Simulation summary

[PBE+D3(BJ)] WMoS4 [P-6m2], -2.4% biaxial strain in the (0001) plane: directionally averaged hole effective mass (harmonic mean) = 0.797 m_e, E_strained − E_unstrained = 19.70 meV per atom, average of the two in-plane principal stresses (tension taken as positive) = -7.707 GPa
[HSE06@PBE] 3R-tungsten disulphide, (101̄0) in-plane biaxial strain of -2%: computed smallest valence-to-conduction band gap at the same k-point = 2.543 eV [measured: unstrained WS2 (3R, R3m): smallest direct gap 2.06 eV (77 K, A exciton transition energy, exciton binding not added)]
[HSE06@PBE] vacancy-ordered double perovskite potassium iodoplatinate [Fm3̄m, No. 225]: computed electronic band gap = 1.12 eV [measured: K2PtI6 (P4/mnc): band gap 1.36 eV (powder)]
[GGA-PBE] MnRh [Pm-3m], +2% biaxial strain in the (001) plane, other dimensions held: near-Fermi-level density of states (DOS, window half-width ≈ 0.2 eV) = 0.806 states/eV per atom, spin polarisation in the vicinity of the Fermi level = 79.85 %, maximum local spin moment = 3.466 μB, E_strained − E_unstrained = 14.87 meV per atom, average of the two in-plane principal stresses (tension taken as positive) = 7.551 GPa [measured: unstrained MnRh (tetragonal CuAu (L1_0) type, P4/mmm): ordered moment 2.3 μB (for Mn, 77 K, neutron diffraction)]
[r²SCAN] CsTlClBr [P4mm]: computed electronic band gap = 3.33 eV
[GFN1-xTB (tight binding)] rhombohedral Ga₄NP₃ [R3m, No. 160]: cell volume per atom = 20.3 Å³ per atom
[PET-OMAD-S (machine-learned potential)] trigonal Cu₃Se₂Te [P3m1, No. 156], +2% biaxial (0001) strain at constant perpendicular cell length: E_strained − E_unstrained = 7.200 meV per atom, average of the two in-plane principal stresses (tension taken as positive) = 2.725 GPa
[revPBE] InGa2AlP4 [Cm]: computed electronic band gap = 1.12 eV
[r2SCAN+D3(BJ)] rhombohedral Bi₂SeTe₂ [R3m, No. 160]: ρ = 7.628 g/cm^3, avg. NN distance rNN = 3.018 Å, lattice parameter a = 4.316 Å, lattice constant c = 30.45 Å, minimum nearest-neighbour distance for Bi = 2.892 Å [measured: Bi2SeTe2 (kawazulite, R-3m): density 8.08 g/cm³ (calculated from X-ray cell)]
[PBE+D3(BJ)] AlB3N4 [Pmm2] (remark: doubtful): electron effective mass m* = 0.74 m_e
[GGA-PBEsol] orthorhombic ordered Hf₀.₂₅Zr₀.₂₅Ti₀.₅Se₂ [Pmm2, No. 25] (remark: doubtful: the average over energy may be far from the value at the Fermi level itself, and can even change the other way): near-Fermi-level density of states (DOS, window half-width ≈ 0.4 eV) = 0.344 states/eV per atom
[GFN1-xTB (tight binding)] monoclinic YGa₄InN₆ [Cm, No. 8]: shear modulus (VRH average) = 28.78 GPa, aggregate Young's modulus Y (VRH) = 78.10 GPa, VRH Poisson's ratio = 0.357, polycrystalline longitudinal sound velocity = 4.604 km s⁻¹, shear sound speed (polycrystalline) = 2.173 km s⁻¹, elastic Debye temperature θD = 310.7 K
[GGA-PBE] trigonal YLa₃O₆ [P3m1, No. 156], (0001) in-plane biaxial strain of +0.5%: E_strained − E_unstrained = 0.495 meV per atom, average of the two in-plane principal stresses (tension taken as positive) = 1.081 GPa
[GGA-PBEsol] B1 potassium fluoride, +0.5% [111] uniaxial strain: average high-frequency dielectric constant = 2.018, mean long-wavelength refractive index = 1.421, optical anisotropy Δn (ne − no) = 0.000 [measured: unstrained KF (Fm-3m): electronic permittivity 1.85; unstrained KF (rock-salt, Fm-3m): refractive index 1.362 (at 589 nm, natural crystals)]
[LAK] cubic lanthanum orthoferrite, under an applied pressure of 4 GPa: near-Fermi-level density of states (DOS, window half-width ≈ 0.2 eV) = 0.226 states/eV per atom, spin polarisation in the vicinity of the Fermi level = -17.53 %
[SCAN] rhombohedral AlBi₂ScO₆ [R3, No. 146]: cell volume per atom = 12.3 Å³ per atom
[GGA-PBEsol] monoclinic Hg₂P₃Cl [C2/c, No. 15]: minimum distance from Hg to its nearest neighbors = 2.456 Å, maximum first-shell bond length around mercury = 2.466 Å
[GGA-PBEsol] cubic CuO (copper(II) oxide) [F4̄3m, No. 216]: ρ = 5.970 g/cm^3, avg. NN distance rNN = 1.930 Å, lattice parameter a = 4.456 Å, mean distance d_avg of the 4 nearest atoms from the O site = 1.930 Å [measured: CuO (monoclinic, C2/c): density 6.45 g/cm³ (293 K)]
[r²SCAN] Bi₂SSeTe, 2D slab (remark: doubtful): VBM depth below vacuum = 6.18 eV
[PBEsol+SOC] W3MoS2Se6 [Pm], +4.5% uniaxial strain along [010]: directionally averaged hole effective mass (harmonic mean) = 0.709 m_e
[GFN1-xTB (tight binding)] monoclinic ordered In₀.₅Ga₀.₂₅Al₀.₂₅N [Cm, No. 8]: cell volume per atom = 14.8 Å³ per atom
[r²SCAN] α-bismuth niobate, under +1.5% shear between [100] and [010]: directionally averaged hole effective mass (harmonic mean) = 2.630 m_e, E_strained − E_unstrained = 0.255 meV per atom, shear stress τ = 0.400 GPa
[GGA-PBEsol] orthorhombic ordered Sn₀.₂Si₀.₈C [Imm2, No. 44], (001) in-plane biaxial strain of -1% (remark: doubtful): average high-frequency dielectric constant = 7.676, mean long-wavelength refractive index = 2.771
[rVV10] CrSBr [Pmmn]: lattice parameter a = 3.571 Å, unit-cell edge length b = 4.773 Å, lattice constant c = 7.928 Å, ρ = 4.029 g/cm^3, avg. NN distance rNN = 2.452 Å [measured: a = 3.507, b = 4.748, c = 7.934 Å (orthorhombic FeOCl-type, 160 K, Pmnm setting, neutron powder diffraction, on the paper's own axes), density 4.099 g/cm³ (single crystal, 294 K, X-ray density, single-crystal X-ray diffraction)]
[GGA-PBEsol] monoclinic Cu₆SeS₅ [Cm, No. 8], (010) in-plane biaxial strain of -0.8%: near-Fermi-level density of states (DOS, window half-width ≈ 0.4 eV) = 0.353 states/eV per atom, E_strained − E_unstrained = 1.241 meV per atom
[GGA-PBEsol] tetragonal Al₄CuAu [I422, No. 97], -1% [001] uniaxial strain: near-Fermi-level density of states (DOS, window half-width ≈ 0.2 eV) = 0.333 states/eV per atom, E_strained − E_unstrained = 0.898 meV per atom, uniaxial stress (tension positive) = -1.817 GPa
[LAK] monoclinic ordered RbGeBr₁.₅I₁.₅ [Cm, No. 8] (remark: doubtful: it includes the strain energy of another functional's geometry): formation enthalpy = -1.13 eV atom⁻¹
[r²SCAN] W [Im-3m]: near-Fermi-level density of states (DOS, window half-width ≈ 0.2 eV) = 0.396 states/eV per atom, mean Fermi speed = 8.707 10⁵ m/s, shear modulus (VRH average) = 159.4 GPa, aggregate Young's modulus Y (VRH) = 412.0 GPa, second-order elastic constant C11 = 571.7 GPa, second-order elastic constant C12 = 209.6 GPa [measured: shear modulus 150 GPa, Young's modulus 406 GPa (bcc, 298 K), C11 502 GPa (single crystal, 298 K), C12 198 GPa (bcc)]
[GGA-PBEsol] Cs2SnGeBr6 [P4/mmm]: computed electronic band gap = 0.00 eV [measured: Cs2SnGeBr6 (alloy, Pm-3m): band gap 1.9 eV (diffuse reflectance)]
[SevenNet-l3i5 (machine-learned potential)] LiAu3 [Pm-3m]: cell volume per atom = 16.9 Å³ per atom [measured: volume 15.68 Å³/atom (diffraction)]
[GGA-PBEsol] orthorhombic ordered Sn₀.₂₅Ge₀.₂₅Si₀.₅O₂ [Imm2, No. 44], (010) in-plane biaxial strain of +2%: electron effective mass m* = 0.28 m_e
[MACE-MPA-0 (machine-learned potential)] monoclinic TiPt₄Si₃ [Pm, No. 6], (010) in-plane biaxial strain of -1.6%: E_strained − E_unstrained = 2.147 meV per atom, average of the two in-plane principal stresses (tension taken as positive) = -1.443 GPa